First-principles data

According to HSE06, Zn3InO4 (I-42m) has a calculated energy band gap of 0.00 eV. According to LDA, MgLiKTe2 (I-4m2) has a calculated energy band gap of 1.98 eV. According to HSEsol, Cu4PdSc (F-43m) has a calculated energy band gap of 0.00 eV. In experiments on Al2CaS4 (Fddd), the band gap is 4.83 eV (single crystal, 13 K, optical absorption). According to GW (G₀W₀@r2SCAN), Al2CaS4 (R-3m) has a calculated energy band gap of 3.53 eV. According to HISS, ordered Ga0.6Al0.4P0.4Sb0.6 (R3m) (+1% biaxial strain in the (0001) plane) has a calculated energy band gap of 1.20 eV. According to HSE06, NaAgCdGeSe4 (I-4) (-0.5% uniaxial strain along [100]) has a calculated energy band gap of 1.84 eV. According to HSE06, Ge2S3 (C2/m) has a calculated energy band gap of 0.00 eV. At the r²SCAN level, LiGaGe-type ZnLiSb shows a calculated energy band gap of 0.81 eV. At the LDA (VWN) level, InLiCs2Cl6 (P-3m1) shows a calculated energy band gap of 3.37 eV. At the HSE06 level, Ga5Al2P4As3 (R3m) shows a calculated energy band gap of 1.96 eV. According to B1WC, ordered Hg0.5Zn0.5Se0.75Te0.25 (Pm) (on the lattice of Cd2Zn2Se3Te) has a calculated energy band gap of 0.74 eV. At the HISS level, Sn2CuNiCo (P3m1) (-1% biaxial strain in the (11-20) plane) shows a calculated energy band gap of 0.00 eV.